crystal & space group & functional & remark & heat of formation [eV per atom] & measured \\
\hline
L12 LaPd3 & Pm-3m & DFT-PBEsol & - & -0.79 & - \\
Al4NAs3 & I-42m, No. 121 & PET-OMAD-S (machine-learned potential) & - & -0.56 & - \\
TiTaAl2 & I4/mmm & DFT-PBE & - & -0.33 & - \\
SrZn5 & P6/mmm, No. 191 & PET-OMAD-S (machine-learned potential) & - & -0.22 & - \\
Ni3Ti2S2 & R-3m, No. 166 & DFT-r2SCAN & - & -0.51 & - \\
TaMo3N4 & P-6m2, No. 187 & RPBE & doubtful: it includes the strain energy of another functional's geometry & -0.60 & - \\
B2 HfRu & Pm-3m, No. 221 & DFT-r2SCAN & - & -0.86 & formation enthalpy = -184 kJ/mol (by calorimetry) \\
TaNbN2 & P-6m2, No. 187 & DFT-r2SCAN & - & -1.33 & - \\
beta-brass (CuZn) & Pm-3m & DFT-PBEsol & - & -0.10 & formation enthalpy = -23 kJ/mol \\
RhPtAl2 & P4/mmm, No. 123 & DFT-PBEsol & - & -1.01 & - \\
Ta3NbC2 & P3m1 & PET-OMat-S (machine-learned potential) & - & -0.60 & - \\
PtCu3 & P-6m2, No. 187 & PET-OMat-S (machine-learned potential) & - & -0.06 & PtCu3 (Pm-3m): formation enthalpy = -0.1119 eV/atom (powder, direct synthesis calorimetry) \\
RbLiS & P4/nmm, No. 129 & DFT-PBEsol & - & -1.23 & - \\
Sc2BC2 & I4/mmm, No. 139 & DFT-PBEsol & - & -0.63 & - \\
AlB2N2P & I-4m2 & PET-MAD-S 1.6 (machine-learned potential) & - & -0.71 & - \\
Ti2InC & P63/mmc, No. 194 & DFT-PBEsol & - & -0.77 & - \\